DFT results

Formula; Symmetry; Case; Method; Result; observed
Ca4SnGeS6; C2/m, monoclinic; -; DD-r²SCANH; calculated min. direct gap 2.325 eV; -
ε-FeSi; P213, cubic; -1.5% biaxial strain in the (110) plane; HSEsol; "calculated min. direct gap 1.430 eV; median energy of optical transitions 3.733 eV"; unstrained FeSi (cubic FeSi (B20), P213): smallest direct gap 0.07 eV (single crystal, 7 K, spectroscopic ellipsometry)
Al2TiO5; Pnnm, orthorhombic; +3% biaxial strain in the (010) plane, other dimensions held; DFT (PBEsol); calculated min. direct gap 3.603 eV; -
C26H12F6P2S4; P-1; -; PBEsol+D3; calculated min. direct gap 1.232 eV; -